Calculated properties

In experiments on AuY (Pm-3m), a = 3.559 Å (diffraction).
Task: estimate the RPBE result for B2 AuY (space group Pm-3m, #221).
Answer: length of lattice vector a 3.641 Å

When V4GaS8 (F-43m) is measured, the volume is 17.34 Å³/atom (diffraction).
Q: What does HSEsol give for V<sub>4</sub>GaS<sub>8</sub> (space group F-43m, #216)?
A: The V/N is 17.6 Å3/atom.

As measured, Fe2Sc (P63/mmc) has a = 4.953, c = 8.093 Å (C14 MgZn2 type, polycrystal, X-ray diffraction).
Q: What does DFT-PBE give for hexagonal Laves phase Fe<sub>2</sub>Sc (space group P6<sub>3</sub>/mmc, #194)?
A: The length of lattice vector a is 4.904 Å and the c lattice constant is 8.058 Å.

Q: What does r²SCAN0 give for iron(II) pyroborate (space group P-1, #2) (remark: in its own antiferromagnetic order)?
A: The net magnetization is 0.00 μ_B/atom.

Task: estimate the r²SCANh result for Co<sub>2</sub>Sr<sub>2</sub>O<sub>5</sub> (space group Ima2, #46).
Answer: bulk modulus B<sub>0</sub> 113 GPa

Measurements on Ce2O3 (P321) find a volume of 15.80 Å³/atom (diffraction).
Q: What does vdW-DF2 give for Ce2O3 (space group P-3m1)?
A: The V/N is 17.0 Å3/atom.

Task: estimate the PET-OMATPES (a learned potential that was trained on r²SCAN), at its own relaxed structure and not DFT's result for NiMn (space group P4/mmm, #123) (remark: in space group Pm-3m).
Answer: E<sub>f</sub> -0.37 eV per atom

In the lab, RbCaF3 (Pm-3m) shows a = 4.445 Å (cubic perovskite).
Task: estimate the revPBE+D3 result for RbCaF3 (space group Pm-3m).
Answer: length of lattice vector a 4.518 Å

Measurements on Mn2O3 (Pbca) find an ordered moment of 3.3 μB (for Mn, 2 K, neutron powder diffraction).
Q: What does PBE+D3 give for orthorhombic bixbyite manganic oxide (remark: D3 may have made this false)?
A: The spin moment per Mn atom is 3.12 μB.

Experiment gives GaN (P63mc) a band gap of 3.4 eV (bulk).
Task: estimate the HISS result for α-gallium mononitride (single point on the r2SCAN geometry).
Answer: calculated E<sub>g</sub> 4.05 eV

Experimentally, NiCl2 (R-3m) has a volume of 20.31 Å³/atom (diffraction).
Task: estimate the MS2 result for CdCl2-type nickelous chloride (space group R-3m, #166).
Answer: V/N 21.4 Å3/atom

Measurements on SnMn3 (P63/mmc) find a C13 of 18.1 GPa (hexagonal kagome, antiferromagnetic, single crystal, 300 K, resonant ultrasound spectroscopy), a C33 of 165.3 GPa (hexagonal kagome, antiferromagnetic, single crystal, 300 K, resonant ultrasound spectroscopy), a C44 of 52 GPa (hexagonal kagome, antiferromagnetic, single crystal, 300 K, resonant ultrasound spectroscopy) and a C66 of 50.8 GPa (hexagonal kagome, antiferromagnetic, single crystal, 300 K, resonant ultrasound spectroscopy).
Q: What does r²SCAN+D4 give for SnMn<sub>3</sub> (space group P6<sub>3</sub>/mmc, #194) (remark: in the listed cell's axes, as a mean over any domains of the calculated Cmcm structure)?
A: The C11 is 128 GPa, the C12 is 41.5 GPa, the C13 is 42.0 GPa, the C33 is 151 GPa, the C44 is 38.7 GPa and the C66 is 43.4 GPa.

Task: estimate the rVV10 result for Zr<sub>5</sub>Ge<sub>3</sub> (space group P6<sub>3</sub>/mcm, #193).
Answer: E<sub>f</sub> -0.73 eV per atom

Experiment gives FeTe2 (Pnnm) a formation enthalpy of -17.2 kcal/mol (298 K).
Task: estimate the r²SCAN+rVV10, corrected for spin-orbit coupling result for orthorhombic iron ditelluride.
Answer: E<sub>f</sub> -0.10 eV per atom

Task: estimate the BEEF-vdW result for BaV2O6·H2O (space group P212121).
Answer: C33 27.8 GPa, C44 11.3 GPa and C66 23.3 GPa

Measurements on BaSO4 (Pnma) find a formation enthalpy of -1465 kJ/mol (298.15 K).
Q: What does revTPSS give for baryte (barium sulphate)?
A: The E<sub>f</sub> is -2.25 eV per atom.

Q: What does RPBE give for thortveitite-type dimanganese diphosphate (remark: in its own antiferromagnetic order)?
A: The net magnetization is 0.00 μ_B/atom.

When As (R-3m) is measured, the C33 is 59.11 GPa (295 K, quoted from Pace et al.), the C44 is 22.6 GPa (α-As) and the C66 is 50 GPa (single crystal, ultrasonic pulse echo).
Task: estimate the vdW-DF3-opt2 result for gray arsenic (space group R-3m, #166).
Answer: C33 41.8 GPa, C44 40.8 GPa and C66 45.1 GPa

Task: estimate the r²SCAN0 result for CrPdO<sub>2</sub> (space group R-3m, #166).
Answer: E<sub>f</sub> -1.83 eV per atom

In the lab, Bi12GeO20 (I23) shows a C44 of 25.5 GPa (cubic, single crystal).
Task: estimate the BEEF-vdW result for sillenite Bi<sub>12</sub>GeO<sub>20</sub>.
Answer: C33 102 GPa, C44 21.5 GPa and C66 21.5 GPa

Experiment gives EuO (Fm-3m) a saturation moment per atom of 3.4 μB (ground state).
Q: What does BLYP give for EuO (space group Fm-3m)?
A: The net magnetization is 3.48 μ_B/atom.

Q: What does r²SCANh give for C15 Ru<sub>2</sub>La (space group Fd-3m, #227)?
A: The E<sub>f</sub> is -0.14 eV per atom.

Q: What does DFT (r2SCAN) give for magnetoplumbite-type BaM (remark: the highest polar mode's)?
A: The TO phonon frequency at Γ is 660 cm-1.

Experiment gives PbO (P4/nmm) a band gap of 1.9 eV (tetragonal, indirect).
Q: What does HSE06, corrected for spin-orbit coupling give for plumbous oxide (space group P4/nmm, #129)?
A: The calculated E<sub>g</sub> is 2.54 eV.

Task: estimate the r²SCAN0 result for EuLiPSe<sub>4</sub> (space group Ama2, #40) (remark: in its own antiferromagnetic order).
Answer: net magnetization 0.00 μ_B/atom

In experiments on FeOCl (Pmmn), the band gap is 1.9 eV.
Q: What does r²SCANh give for FeOCl (space group Pmmn) (on the r2SCAN+U+rVV10 structure)?
A: The calculated E<sub>g</sub> is 2.52 eV.

Task: estimate the revTPSS result for Al<sub>2</sub>SiO<sub>6</sub>H<sub>2</sub> (space group Pnma, #62).
Answer: aggregate shear modulus 105 GPa, Young's modulus (isotropic average) 257 GPa, aggregate Poisson's ratio 0.224, C11 335 GPa, C12 81.1 GPa and C13 115 GPa

As measured, Li2O (Fm-3m) has a = 4.63 Å (cF12).
Q: What does vdW-DF-cx give for Li2O (space group Fm-3m)?
A: The length of lattice vector a is 4.626 Å.

Q: What does PBE+D3 give for transjordanite (dinickel phosphide)?
A: The net magnetization is 0.00 μ_B/atom.

Experiment gives Ag2WO4 (Fd-3m) a band gap of 3.21 eV (powder, diffuse reflectance).
Task: estimate the HSE06+D3 result for γ-disilver tungstate (space group Fd-3m, #227) (remark: D3 may have made this false).
Answer: calculated E<sub>g</sub> 3.35 eV

In experiments on CdTe (F-43m), the zone-centre LO phonon is 167 cm⁻¹ (zincblende, 298 K).
Q: What does PBE+D3 give for zinc-blende cadmium(II) telluride?
A: The highest Γ-point phonon frequency including LO-TO splitting is 163 cm-1 and the ω<sub>LO</sub>(Γ) is 163 cm-1.

Experiment gives Nb5Ga3 (I4/mcm) a volume of 16.78 Å³/atom (diffraction).
Task: estimate the hybrid DFT (HSE06) result for Nb5Ga3 (space group I4/mcm).
Answer: V/N 16.7 Å3/atom